First-principles data

Task: estimate the r²SCAN result for BaMg6Tl2 (P4/mmm).
Answer: average QTAIM atomic volume of Ba 30.6 Å³, average QTAIM atomic volume of Mg 18.9 Å³ and average QTAIM atomic volume of Tl 49.3 Å³

Task: estimate the r2SCAN+rVV10 result for KMn2Cr3Te8 (C2/m).
Answer: Fermi-level DOS including spin-orbit effects 0.36 per eV per atom

Task: estimate the r²SCAN result for Sr2CuF8 (P-1).
Answer: Vzz(Sr) -6.33 ×10²¹ V/m², asymmetry parameter of the electric field gradient at Sr 0.61, Sr quadrupolar coupling magnitude 46.7 MHz, highest ν_NQR(Sr) 7.54 MHz, Vzz(Cu) -26.1 ×10²¹ V/m² and asymmetry parameter of the electric field gradient at Cu 0.05

Task: estimate the r2SCAN+rVV10 result for Ag2GeBr4 (Fdd2).
Answer: effective mass of electrons along the crystallographic c axis 0.36 m_0, electron effective mass along a 0.46 m_0 and electron effective mass along [010] 0.50 m_0

Task: estimate the r²SCAN result for Ca3N4 (C2/m).
Answer: imaginary part of the interband dielectric function at 3 eV 0.10 and imaginary part of the interband dielectric function at 5 eV 2.8

Task: estimate the r²SCAN result for 193Ir Mössbauer spectroscopy of Zr3Ir4 (R-3).
Answer: mean IS (vs. metallic Ir) 1.01 mm/s

Task: estimate the r2SCAN+rVV10 result for Rb3Np3ZrS8 (R-3m).
Answer: Vzz(Rb) -6.29 ×10²¹ V/m², asymmetry parameter of the electric field gradient at Rb 0.29, Rb quadrupolar coupling magnitude 20.3 MHz, highest ν_NQR(Rb) 10.3 MHz, Vzz(Zr) 0.93 ×10²¹ V/m² and asymmetry parameter of the electric field gradient at Zr 0.00

Task: estimate the r2SCAN+rVV10 result for Tl3TaSeS3 (R3m).
Answer: distance between the nearest tantalum and sulfur atoms 2.27 Å, distance between the nearest tantalum and selenium atoms 2.43 Å and distance between the nearest thallium and sulfur atoms 3.11 Å

Q: What does r²SCAN give for Hf2ZrAuN (P4/mmm)?
A: The ρλ figure of merit along the worst transport axis is 15.3 ×10⁻¹⁶ Ω m².

Task: estimate the r²SCAN result for Mn4InGaC2 (P-6m2).
Answer: imaginary part of the interband dielectric function at 0.5 eV 45, imaginary part of the interband dielectric function at 0.75 eV 29, imaginary part of the interband dielectric function at 1 eV 27, imaginary part of the interband dielectric function at 1.25 eV 30, imaginary part of the interband dielectric function at 1.5 eV 31 and imaginary part of the interband dielectric function at 2 eV 24

Q: What does r2SCAN+rVV10 give for tin(IV) fluoride (P21/c)?
A: The effective electron mass at 12° to the c direction is 0.58 m_0, the electron effective mass along [010] is 0.65 m_0 and the electron mass in a direction 12° away from the perpendicular to the b–c plane is 0.67 m_0.

In the lab, RuSe2 (Pa-3) shows a band gap of 0.76 eV (single crystal, optical absorption).
Q: What does HSE06 give for pyrite-type ruthenium diselenide?
A: The theoretical energy gap is 1.26 eV.